Simulation summary

ordered Zr₀.₅Ti₀.₅O₂ in Pmmm, +2% strain applied along the [001] axis by rigid-ion Morse (force field) → volume 11.9 Å3/atom
KCo₂Se₂ in I4/mmm, under 1.5 GPa by DFT (PBE) → D(E) averaged from about 0.2 eV below to about 0.2 eV above EF 0.781 states/eV per atom, spin polarisation in the vicinity of the Fermi level 33.82 %, maximum site-projected spin moment 0.888 μ_B; vs expt.: KCo2Se2 (I4/mmm) at ambient pressure: ordered moment 0.72 μB (single crystal, for Co, SQUID-VSM magnetisation)
Ag2S in Pn-3m by CHGNet 0.3.0 (machine-learned potential) → volume 27.4 Å3/atom; vs expt.: Ag2S (P21/c): volume 18.93 Å³/atom (diffraction)
ordered SnS₁.₅Se₀.₅ in P3m1, +1% biaxial strain parallel to (0001) by PBE+D3(BJ) → ε⊥ (normal to the (0001) plane) -0.986 %
zinc-blende CdTe, +0.5% strain applied along the [111] axis by DFT (PBEsol) → energy relative to the unstrained structure 0.117 meV/atom, σ (uniaxial, tension positive) 0.256 GPa
PbGeS₂ in Pmc2₁, uniaxial [100] strain of -1.5%, laterally clamped by rev-vdW-DF2 → me* 0.32 m_e
ordered AlP₀.₅As₀.₅ in R3m, +1.5% strain applied along the [0001] axis by HSE06@PBE → calculated energy gap 2.00 eV
BaTlSiH in P3m1 by DFT (PBEsol) → ΔHf -0.25 eV per atom
Ta₂MoN₃ in P3 by MACE-MPA-0 (machine-learned potential) → ΔHf -0.79 eV per atom
NaMgAs in P4/nmm by DFT-LDA → calculated lowest direct band-gap energy E_dir 0.792 eV
HfGeO4 in P-4m2 by DFT (PBE) → ΔHf -2.32 eV per atom
Ta₃Ge₂Si₄ in C2, -2% strain applied along the [100] axis by DFT (PBEsol) → D(E) averaged from about 0.2 eV below to about 0.2 eV above EF 0.388 states/eV per atom
LaCuTa₂O₇ in I4̄m2 by SevenNet-l3i5 (machine-learned potential) → second-order elastic constant C44 37.56 GPa, Hill-averaged Poisson ratio 0.295, polycrystalline longitudinal elastic wave velocity vl 4.985 km/s, shear sound speed (polycrystalline) 2.689 km/s, Debye temperature ΘD from the average sound velocity 374.0 K
HfV₃O₈ in Pmmm, lattice parameters set to TiV₃O₈ values by DFT (PBEsol) → average nearest-neighbor distance ⟨dNN⟩ 1.893 angstrom, average distance from the Hf site to its 6 nearest neighbors 1.988 angstrom
Mn₂Fe₄CdGe in R3̄m by DFT (PBEsol) → D(E) averaged from about 0.2 eV below to about 0.2 eV above EF 1.439 states/eV per atom, spin polarisation in the vicinity of the Fermi level -2.62 %, maximum site-projected spin moment 1.946 μ_B
ordered Sn₀.₂Si₀.₈C in P3m1, +1% strain applied along the [0001] axis by DFT (PBE) → calculated lowest direct band-gap energy E_dir 2.408 eV